Q: What does PET-MAD-S 1.6 (machine-learned potential) give for Cu15In4 [P4/mmm]?
A: The bulk modulus B0 is 113 GPa.

Q: What does PET-OMat-S (machine-learned potential) give for the point defect C_{i}⁰ in TiVW4N6 [Pm] (24-atom cell, from the pure elements)?
A: The E_f is 4.88 eV.

Q: What does DFT-LDA give for the point defect Mg_{Pt}⁰ (site 1 of 3) in Mg4Pt5Al [P4/mmm] (40-atom cell)?
A: The density of electronic states g(E) within roughly 0.4 eV on either side of the Fermi level is 0.250 states/eV per atom.

Task: estimate the r²SCAN result for a neutral Na vacancy (site 2 of 2) in Na2AgTlF6 [R3] (30-atom cell, from the pure elements).
Answer: E_f 4.91 eV

Task: estimate the PET-MAD-S 1.6 (machine-learned potential) result for Ta4CN3 [P-6m2].
Answer: arithmetic mean of the Voigt and Reuss shear moduli 207.7 GPa, VRH Young's modulus 497.4 GPa, elastic tensor component C11 550.1 GPa, elastic tensor component C12 128.7 GPa, elastic tensor component C13 101.5 GPa and elastic tensor component C33 713.3 GPa

Q: What does SevenNet-l3i5 (machine-learned potential) give for Al13Ge2P10Sb5 [P1] (middle pair)?
A: The pair interaction energy E_int (negative values indicate attraction) is 0.008 eV.

Task: estimate the GGA-PBEsol result for a slab cut parallel to the (010) plane of TaMoSi (about 12 Å thick ({100} on the underlying tetragonal axes)).
Answer: computed band gap Eg 0.00 eV

Q: What does HSE give for the point defect La_{U} in C15 UIr2 (1 in 8)?
A: The density of electronic states g(E) within roughly 0.4 eV on either side of the Fermi level is 0.757 states/eV per atom, the spin polarisation near the Fermi level is 27.19 % and the maximum spin magnetic moment on a single atom is 2.195 μ_B.

Task: estimate the optPBE-vdW result for CoOs3Ga [Cm].
Answer: formation energy from the elements 0.16 eV per atom

Q: What does rVV10 give for Cd2I3Br [Pm] (remark: doubtful: it relaxed to a cell whose proportions differ from the given one's by over 8%)?
A: The CBM effective mass is 0.22 m₀.

Q: What does MACE-MPA-0 (machine-learned potential) give for the point defect Va_{Ge}⁰ (site 2 of 2) in Si3CGe2 [C2221] (24-atom cell, from the pure elements)?
A: The E_f is 0.78 eV.

Task: estimate the GGA-PBEsol result for the (100) facet of Pd2Zn3Al2 [C2/m] (8.7 Å film).
Answer: work function φ 4.56 eV

Q: What does r²SCAN give for the point defect Al_{Cd} in CdZn3Te4 [R3m] (1 in 4) (remark: doubtful)?
A: The substitution energy E_sub is 1.17 eV.

Task: estimate the HSE result for the point defect Va_{Ba}⁰ in BaCa3Pd [Pm-3m] (40-atom cell).
Answer: density of electronic states g(E) within roughly 0.4 eV on either side of the Fermi level 0.742 states/eV per atom

Task: estimate the GGA-PBEsol result for the (110) facet of double perovskite Ba2HoTaO6 (11.9 Å film).
Answer: total magnetic moment per atom 0.40 μB per atom

Task: estimate the HSE result for a substitutional B impurity at the Cu site in chalcopyrite CuAlSe2 [I-42d] (1 in 8).
Answer: computed widest band gap in the vicinity of the Fermi level 1.353 eV, computed energy gap between occupied and unoccupied states 0.000 eV and maximum spin magnetic moment on a single atom 0.000 μ_B
In the lab, undoped CuAlSe2 (I-42d) shows a band gap of 2.5 eV (optical absorption and thermoreflectance).

Task: estimate the HISS result for a slab cut parallel to the (101) plane of MgZr2Au3 (about 12 Å thick ({301} on the underlying tetragonal axes), with Hg for the outermost Au).
Answer: density of electronic states g(E) within roughly 0.2 eV on either side of the Fermi level 0.601 states/eV per atom

Task: estimate the HSE result for the point defect Va_{Ba}⁰ in BaTiV2O8 [C2/m] (48-atom cell).
Answer: computed widest band gap in the vicinity of the Fermi level 3.051 eV, computed energy gap between occupied and unoccupied states 0.159 eV, total spin magnetic moment of the cell 2 μ_B and maximum spin magnetic moment on a single atom 0.244 μ_B

Q: What does r²SCAN give for the (100) facet of BaZnAl3 [I-4m2] (6.7 Å film)?
A: The work function φ is 3.40 eV.

Task: estimate the r²SCAN result for the (110) facet of Fe3Co3Pt2Ni2 [P4mm] (5.9 Å film).
Answer: total magnetic moment per atom 1.72 μB per atom

Q: What does HSE give for CdZn2Te3 [Cmc21]?
A: The average volume per atom is 31.0 Å³ per atom.

Q: What does GGA-PBEsol give for the (001) facet of TiMoAl4 [Imma] (12.1 Å film)?
A: The density of electronic states g(E) within roughly 0.2 eV on either side of the Fermi level is 0.619 states/eV per atom and the maximum spin magnetic moment on a single atom is 0.000 μ_B.

Task: estimate the vdW-DF2 result for the (110) facet of Mg4Cu5Zn [P4/mmm] (4.4 Å film) (remark: doubtful).
Answer: density of electronic states g(E) within roughly 0.2 eV on either side of the Fermi level 0.437 states/eV per atom

Task: estimate the HSE result for As substituting for Ge (4-fold site) in SrAu2Ge2 [Cmme] (1 in 12).
Answer: density of electronic states g(E) within roughly 0.4 eV on either side of the Fermi level 0.332 states/eV per atom

Task: estimate the r²SCAN result for the (10-10) facet of Hf2RuAl3 [P63/mmc] (4.5 Å film).
Answer: density of electronic states g(E) within roughly 0.2 eV on either side of the Fermi level 0.994 states/eV per atom

Task: estimate the GGA-PBEsol result for the (100) facet of B3N2As [I-4m2] (5.7 Å film).
Answer: work function φ 3.98 eV

Task: estimate the GGA-PBEsol result for GaAl2B2N5 [Imm2].
Answer: formation energy from the elements -1.04 eV per atom

Task: estimate the DSH result for H2VSeO5 [P-1] (remark: doubtful).
Answer: computed widest band gap in the vicinity of the Fermi level 5.206 eV

Q: What does r²SCAN give for the point defect Cd_{Al} in TaCu2Al [P4mm] (1 in 8)?
A: The substitution energy E_sub is 1.45 eV.

Q: What does DFT-LDA give for the (001) surface of Cs2TlVSe4 [I-42m] (11.5 Å film)?
A: The conduction band minimum below the vacuum level is 4.14 eV.

Task: estimate the rMS-RPBEl result for IrGe4 [P3121].
Answer: density of electronic states g(E) within roughly 0.4 eV on either side of the Fermi level 0.235 states/eV per atom

Task: estimate the GGA-PBEsol result for the (110) facet of SrMg2Au [Cmcm] (4.1 Å film).
Answer: work function φ 3.14 eV